Computed values

| Crystal | Symmetry | System | Functional | Remark | Result | observed |
|---|---|---|---|---|---|---|
| PbFI | - | 2D form, -1% in-plane uniaxial strain perpendicular to the shortest lattice vector | LDA | - | ΔE vs. the undeformed cell 0.411 meV atom⁻¹; σ2D (uniaxial, tensile positive) -0.486 N/m | - |
| In2BiSbO8 | Immm | - | PBEsol | - | V/N 12.9 Å3/atom | - |
| Ti₅Cr | No. 65 | - | r2SCAN | - | lattice parameter a 4.525 Å; b lattice parameter 13.93 Å; cell parameter along the c axis 3.080 Å; theoretical density 4.984 g/cm3; mean nearest-neighbour (NN) spacing 2.617 Å; shortest Ti–neighbor distance in the first coordination shell 2.453 Å | - |
| Hg₃Cd₂S₅ | No. 166 | - | r2SCAN | doubtful | near-Fermi-level density of states (DOS, window half-width ≈ 0.2 eV) 0.311 states/eV per atom | - |
| IrRh₆Zn | No. 123 | - | r2SCAN | - | G_VRH 138.5 GPa; Young's modulus (Voigt–Reuss–Hill average) 353.6 GPa; C11 414.2 GPa; C12 194.3 GPa; C13 193.0 GPa; C33 386.6 GPa | - |
| Rb₂Sb₂TeSe₃ | No. 1 | - | SCAN | - | conduction-band effective mass 0.49 m0 | - |
| CdBiI | No. 11 | - | rVV10 | - | reciprocal of the direction-averaged inverse hole effective mass 0.340 m0; G_VRH 7.66 GPa; Young's modulus (Voigt–Reuss–Hill average) 20.37 GPa; Voigt-Reuss-Hill Poisson ratio ν_VRH 0.330 | - |
| Mn₃Sn₂ | No. 62 | -1.5% isotropic strain within the (001) plane | PBEsol | - | near-Fermi-level density of states (DOS, window half-width ≈ 0.4 eV) 0.957 states/eV per atom; electron spin polarization in an energy window around EF -3.06 %; largest single-site spin moment (m_max) 2.314 μB; ΔE vs. the undeformed cell 5.610 meV atom⁻¹; mean in-plane stress σ∥ (positive = tensile) -3.903 GPa | unstrained Mn3Sn2 (Pnma): ordered moment 2.3 μB (powder, for Mn, neutron diffraction at low temperature) |
| beta-CoGa | - | uniaxially strained by +3.6% along [001] | PET-OMAD-S (machine-learned potential) | - | V/N 11.5 Å3/atom | unstrained CoGa (Pm-3m): volume 11.92 Å³/atom (diffraction) |
| TiTa3B4 | Pmm2 | -2.4% uniaxial strain along [001] | PBEsol | - | V/N 10.8 Å3/atom | - |
| ludlockite PbFe₄As₁₀O₂₂ | - | +1% isotropic strain within the (001) plane | r²SCAN+rVV10 | not the ground state | lattice parameter a 9.901 Å; b lattice parameter 10.45 Å; cell parameter along the c axis 11.80 Å; theoretical density 4.639 g/cm3; mean nearest-neighbour (NN) spacing 1.819 Å; shortest Pb–neighbor distance in the first coordination shell 2.514 Å | PbFe4As10O22 (P-1): a = 10.41, b = 11.95, c = 9.86 Å (X-ray diffraction, on the paper's own axes); unstrained PbFe4As10O22 (ludlockite, P-1): density 4.4 g/cm³ (measured specific gravity) |
| Ag₂CuInS₄ | No. 121 | +0.8% isotropic strain within the (001) plane | r2SCAN | - | ΔE vs. the undeformed cell 0.442 meV atom⁻¹; mean in-plane stress σ∥ (positive = tensile) 0.360 GPa | - |